WSiC<sub>2</sub> (space group P-4m2, tetragonal) was studied in GGA-PBEsol, where its volume per atom equals 11.7 Å³ per atom.
W3Mo2 (space group R-3m) was studied in r²SCAN, where its (ρλ)_c equals 7.774 10⁻¹⁶ Ω m².
Within PBE0@PBE, BaAlSiH (space group P3m1, trigonal) is found to have a calculated energy band gap of 1.69 eV.
Within PET-OMAD-S (machine-learned potential), Hg2SeS (space group P-4m2) is found to have a volume per atom of 27.0 Å³ per atom.
Within rev-vdW-DF2, SrPd<sub>5</sub> (space group P6/mmm, hexagonal) (using the SrAg<sub>5</sub> cell parameters) is found to have a D(E) averaged from about 0.2 eV below to about 0.2 eV above E<sub>F</sub> of 1.178 states/eV per atom.
Within GGA-PBEsol, LiI (space group Fm-3m) (+1.5% biaxial strain in the (001) plane) is found to have a volume per atom of 26.3 Å³ per atom. In the lab, unstrained LiI (Fm-3m) shows a volume of 27.00 Å³/atom (diffraction).
rutile rhodium dioxide (at 6 GPa) was studied in r²SCAN, where its volume per atom equals 10.1 Å³ per atom.
LiMgPdSn (space group F-43m) was studied in DFT-LDA, where its lowest optical-branch frequency at the BZ center (negative for an imaginary mode) equals 134.2 1/cm.
β-SrSi2 (space group I41/amd) was studied in PET-OMAD-S (machine-learned potential), where its volume per atom equals 22.0 Å³ per atom. In experiments on it, the volume is 22.63 Å³/atom (diffraction).
SrNa (space group Pm-3m, cubic) was studied in PBEsol+D3(BJ), where its volume per atom equals 41.3 Å³ per atom.
antifluorite Rb2Se (space group Fm-3m) (-2.25% biaxial strain in the (001) plane) was studied in GGA-PBEsol (remark: without LO-TO splitting), where its highest optical phonon frequency at Γ equals 109 1/cm.
Within PET-OMat-S (machine-learned potential), VWN<sub>2</sub> (space group Imm2, orthorhombic) is found to have a volume per atom of 9.5 Å³ per atom.
Within r2SCAN+rVV10, Y2SbP (space group P4/mmm) is found to have a calculated energy band gap of 0.00 eV.
Within GGA-PBEsol, Si (silicon) is found to have a bulk modulus K of 94 GPa. In experiments on it, the bulk modulus is 100 GPa (cubic).
Within r²SCAN, ε-TiH2 (space group I4/mmm) (remark: doubtful) is found to have a Fermi-surface average of v<sub>F</sub> of 2.695 10⁵ m/s.
Within GGA-PBE, LiF (lithium fluoride) (under uniaxial strain of +1% in the [001] direction) is found to have an energy relative to the unstrained structure of 0.237 meV per atom and a stress along the uniaxial loading direction (positive for tension) of 0.884 GPa.